In experiments on ZrO2 (tetragonal, P42/nmc), the mean surface energy is 0.9 J/m² (nanostructure, surface enthalpy, nanocrystalline samples, area from XRD crystallite size, oxide melt solution calorimetry). Calculations on the (100) surface of ZrO2 [P42/nmc] (5.4 Å film) with LAK (remark: doubtful: it includes the strain energy of another functional's geometry) yield a surface energy of 1.83 J/m2.
In the lab, ZrSe2 (P-3m1) shows an electron affinity of 5.02 eV ((001) face, photoemission threshold minus known band gap). With GGA-PBEsol, we obtain for a zirconium diselenide(100) slab [P2_1/c] (6.4 Å slab) an E_vac − E_CBM of 5.11 eV.
Calculations on a substitutional Fe impurity at the Ga site in In3GaP4 [Amm2] (1/4 substitution) with GGA-PBE (remark: doubtful: the moment doesn't fit the electron count, so bands are partly filled on this k-mesh) yield a total spin magnetic moment of the cell of 4.218 μB and a largest local magnetic moment (spin contribution) of 3.246 μB.
With GGA-PBE, we obtain for Co4NiSi10 [P-1] an a of 3.797 angstrom, a unit-cell parameter b of 6.572 angstrom and a unit-cell edge length c of 8.484 angstrom.
With GGA-PBE, we obtain for Li2TaSbO6 [R-3] an a of 5.214 angstrom and a unit-cell edge length c of 13.77 angstrom.
Calculations on an InGa4As5(100) slab [Imm2] (8.3 Å slab) with PBE+D3(BJ) yield an ionisation energy of 4.95 eV.
Calculations on ScGaIn2O6 [R3] with SevenNet-l3i5 (machine-learned potential) yield a GH of 67.35 GPa, a polycrystalline Young's modulus (Hill) of 177.6 GPa, a highest Γ-point phonon frequency of the simulation cell of 610.9 cm-1, a ΔH_mix relative to ScInO3 (R3c) and GaInO3 (R3c) of 4.376 meV atom⁻¹, a Poisson's ratio from the Hill-averaged bulk and shear moduli of 0.319 and a longitudinal acoustic velocity (polycrystalline average) of 6.453 km s⁻¹.
With GGA-PBEsol, we obtain for a neutral vacancy on the Al sublattice (next to 4 Al, 4 Co, 4 Ni and 2 Ti) in TiCoNi2Al2 [Amm2] (24 atoms/cell) a density of states within about 0.4 eV of the Fermi energy of 0.694 states/eV per atom.
Calculations on a TiTaAl4(010) slab [Amm2] (5.8 Å slab) with LDA yield a surface energy of 2.04 J/m2.
Calculations on Hg substituting for In in LiInO2 [I41/amd] (1 in 8) with r²SCAN yield a total spin magnetic moment of the cell of 1 μB and a largest local magnetic moment (spin contribution) of 0.164 μB.
Calculations on a VCrPt4(100) slab [C2/m] (8.4 Å slab) with GGA-PBE (remark: not the ground state) yield a surface energy of 1.98 J/m2.
Calculations on a substitutional Zn impurity at the In site in Sc3InN4 [Pmmm] (1/4 substitution) with PET-OMat-S (machine-learned potential) yield a ΔE_sub of 0.51 eV.
With PBE+D3(BJ), we obtain for Ga substituting for Sn (site 1 of 2) in MgZnSn4O10 [Amm2] (1 in 12) a largest local magnetic moment (spin contribution) of 0.133 μB.
Experiment gives bulk GaP (F-43m) a smallest direct gap of 2.78 eV (E0 end point of the alloy series). Calculations on a gallium phosphide(110) slab (5.8 Å slab) with HSE06@PBE yield a computed lowest direct bandgap of 1.545 eV.
With GGA-PBEsol, we obtain for ScGaO3 [Pnma] a cell volume per atom of 10.0 A^3/atom.
Calculations on a B3 aluminum phosphide(110) slab (7.8 Å slab) with GGA-PBEsol yield an E_vac − E_CBM of 4.42 eV.
Experiment gives RuP2 (Pnnm) an optical gap of 1.0 eV (298 K, approximate, sintered sample, diffuse reflectance). Calculations on marcasite-type RuP2 [Pnnm] with GGA-PBEsol yield a computed VBM–CBM gap of 0.44 eV.
Calculations on a sheet of GeSb2Te4 [R3m] (1 layer) with rev-vdW-DF2 (remark: doubtful) yield an ionisation energy of 5.35 eV.
With GGA-PBEsol, we obtain for a MoSi2-type Hf2Cu(001) slab (11.0 Å slab) a WF of 4.07 eV.
With PBE+D3(BJ), we obtain for HfSn2S5Se [Cm] a cell volume per atom of 22.9 A^3/atom.
Calculations on a neutral vacancy on the Te sublattice (next to 6 Ge) in ScGe2SbTe5 [P3m1] (36 atoms/cell) with LDA (remark: doubtful) yield a computed width of the largest electronic gap close to EF of 0.305 eV.
Calculations on a FeSi-type chromium monosilicide(001) slab (6.8 Å slab) with GGA-PBEsol (remark: doubtful) yield a mean nearest-neighbor separation of 2.302 angstrom, a distance between the top and bottom atomic planes of the slab of 5.399 angstrom and a shortest interatomic distance d_min of 2.191 angstrom.
With optB88-vdW, we obtain for Ti2NbVO8 [P1] a magnetic moment of 0.16 μ_B/atom.
Calculations on the (11-20) surface of RuIr [R-3m] (5.4 Å film) with GGA-PBEsol yield a WF of 4.89 eV.
With HSE06@PBE, we obtain for Ba6SiGeO10 [I-42m] a computed width of the largest electronic gap close to EF of 4.707 eV and a computed energy gap between occupied and unoccupied states of 4.707 eV.
Calculations on neutral antisite Mg on the Zn sublattice in Mg2ZnO3 [P-3m1] (in-plane biaxial strain of +1.2%, (0001) orientation (pseudocubic {111}), 24-atom simulation cell, elemental phases as reference) with MACE-MPA-0 (machine-learned potential) yield a formation energy E_f of -2.87 eV.
Calculations on the neutral Ta self-interstitial in tantalum pentoxide [Pbam] (in the oxygen-rich limit, using a cell of 28 atoms) with r²SCAN (remark: doubtful: it includes the strain energy of another functional's geometry) yield a formation energy E_f of 14.26 eV.
Calculations on a (110) film of SrCaPBr (about 9 Å thick (on the ordered crystal's own axes)) with HSE yield an E_vac − E_CBM of 2.34 eV.
With HSE, we obtain for a Ga3P2Sb(11-20) slab [P3m1] (4.0 Å slab) an ionisation energy of 5.71 eV.
With r²SCAN, we obtain for the (10-10) surface of hcp Hf [P63/mmc] (16.4 Å film) a surface energy of 2.08 J/m2.
Calculations on Ti4Si3Ge [Fmmm] with GGA-PBE (remark: doubtful: it includes the strain energy of another functional's geometry) yield a formation energy from the elements of -0.50 eV per atom.
Calculations on a Mn2SbBi(11-20) slab [P-6m2] (8.4 Å slab) with PW91 yield a magnetic moment of 1.77 μ_B/atom.